DFT results

| formula | symmetry | system | theory | remark | electron affinity χ [eV] | lab value |
|---|---|---|---|---|---|---|
| AsPbSbSi | R3m | isolated sheet, 1 layer | DFT (LDA) | doubtful | 4.51 | - |
| N₅Sc₄Y(110) | I4/m | 20.4 Å film | DFT-PBE | - | 3.70 | - |
| rock-salt CaSe | Fm-3m | (110) surface, 6.3 Å film | hybrid DFT (HSE06) | - | 2.54 | CaSe (Fm-3m): electron affinity = 2.32 eV (temperature dependence of conductivity and thermionic emission) |
| tetragonal AgI | P4/nmm | sheet, 2 layers | PBE+D4 | - | 3.82 | - |